Calculated properties

Calculations on CsLaAsCl (R3m) with PET-OMAD-S (machine-learned potential) yield a formation energy of -1.47 eV per atom.
With r²SCAN+D3(BJ), we obtain for CdZnCl2Br2 (Cm) (+2% biaxial strain in the (100) plane) a mean electron effective mass of 0.33 electron masses.
Calculations on rock-salt gallium monophosphide (Fm-3m) with GFN1-xTB (tight binding) yield a bulk modulus of 80 GPa. In experiments on GaP (F-43m), the bulk modulus is 88.7 GPa.
Calculations on NbWMo<sub>2</sub>Se<sub>8</sub> (P3m1) (at 6 GPa) with GFN1-xTB (tight binding) yield a density of states within about 0.4 eV of the Fermi level of 0.288 states/eV per atom.